Simulation summary

Crystal  Space group  Case  Theory  Remark  Result  lab value
Y4Ti4Sn3Ge  I4mm  -  GGA-PBEsol  -  magnetic moment 0.05 μ_B/atom  -
ZnIrCu$_2$  P4/mmm, No. 123  -  optB88-vdW  doubtful: it includes the strain energy of another functional's geometry  formation energy per atom -0.10 eV/atom  -
Ag$_2$SrS$_2$  I4$_1$/amd, No. 141  -2% uniaxial strain along [110]  r²SCAN  -  cell volume per atom 23.7 Å³/atom  -
Ag$_2$RhBa  R$\bar{3}$m, No. 166  -  r²SCAN  -  ab-plane ρ × λ 13.71 10⁻¹⁶ Ω m²; ρ$_{0λ}$ along c 53.78 10⁻¹⁶ Ω m²  -
AlScBa  P4/nmm, No. 129  -  GGA-PBEsol  without LO-TO splitting  top zone-centre optical mode 241 cm⁻¹  -
Sc$_2$TeSe  P$\bar{6}$m2, No. 187  -  PET-OMat-S (machine-learned potential)  -  min. optical phonon freq. at Γ (imag. as negative) 127.5 cm⁻¹  -
AlInGaBAs4  Pm  at 1.5 GPa  HSE  -  cell parameter a 5.632 Å; b 3.862 Å; c lattice constant 7.783 Å; calculated density 5.120 g/cm^3; mean nearest-neighbour (NN) spacing 2.288 Å; minimum first-shell distance around Ga 2.418 Å  -
CrFe2ScN  P4/mmm  on the lattice of MoFe2ScN  r²SCAN  -  near-Fermi-level density of states (DOS, window half-width ≈ 0.4 eV) 0.621 states/eV per atom; DOS spin polarization near E$_F$ -11.12 %; maximum zone-centre phonon frequency ω$_{max}$ of the modelled cell 518.3 cm⁻¹; highest spin moment of any atom 2.492 Bohr magnetons  -
Cd5SSeTe3  R3m  -  PET-MAD-S 1.6 (machine-learned potential)  -  formation energy per atom -0.63 eV/atom  -
selenium dioxide  Pmc2$_1$, No. 26  +2% uniaxial strain along [010]  HSE06+D3  -  min. optical phonon freq. at Γ (imag. as negative) 34.13 cm⁻¹  -
MnCo2Sn  Fm-3m  +1.12% shear strain between [110] and [001]  HSE  -  calculated electronic band gap 0.00 eV  -
infinite-layer CuSrO$_2$  P4/mmm, No. 123  -  r²SCAN  without LO-TO splitting  top zone-centre optical mode 515 cm⁻¹  CuSrO2 (Cmcm): highest zone-centre phonon = 580 cm⁻¹ (single crystal, polarized far-infrared reflectivity fit)
Co7Au  Fm-3m  -  LDA (VWN)  -  magnetic moment 1.43 μ_B/atom  -
Ir$_2$TiCaGe  I$\bar{4}$m2, No. 119  -  GGA-PBEsol  -  near-Fermi-level density of states (DOS, window half-width ≈ 0.2 eV) 0.671 states/eV per atom; VRH shear modulus G 34.25 GPa; Young's modulus (Voigt–Reuss–Hill average) 95.16 GPa; elastic tensor component C$_{11}$ 159.0 GPa; elastic tensor component C$_{12}$ 122.2 GPa; elastic tensor component C$_{13}$ 129.0 GPa  -
Ge$_3$HfO$_8$  C2/m, No. 12  -  GGA-PBEsol  -  bulk modulus 228 GPa  -
VPd  P4/nmm  on the lattice of TaPd  SCAN  doubtful  mean carrier speed at the Fermi energy 2.371 10⁵ m/s  -
chalcopyrite magnesium silicon phosphide  -  -  LDA  doubtful: it includes the strain energy of another functional's geometry  formation energy per atom -0.43 eV/atom  -
Zn$_3$HgS$_2$Se$_2$  P3m1, No. 156  -  r²SCAN  without LO-TO splitting  top zone-centre optical mode 331 cm⁻¹  -
SiBiSe$_3$  P$\bar{3}$1m, No. 162  on the lattice of SiBiTe3  PET-OMAD-S+D3(BJ) (machine-learned potential)  without LO-TO splitting  top zone-centre optical mode 525 cm⁻¹  -
RuWHfC  P$\bar{6}$m2, No. 187  -  OFR2  -  cell volume per atom 13.7 Å³/atom  -
CuPt$_2$Ir  Pmmm, No. 47  -  optB88-vdW  -  cell volume per atom 14.6 Å³/atom  -
Sn$_3$Zr$_2$S$_4$Se$_6$  P3m1, No. 156  -  rVV10  -  min. optical phonon freq. at Γ (imag. as negative) 13.22 cm⁻¹  -
Al$_5$AgPd$_4$  P4/mmm, No. 123  -  GGA-PBEsol  -  cell volume per atom 14.4 Å³/atom  -
Rh$_5$Mg  R32, No. 155  at 12 GPa  r²SCAN  -  min. optical phonon freq. at Γ (imag. as negative) 127.4 cm⁻¹  -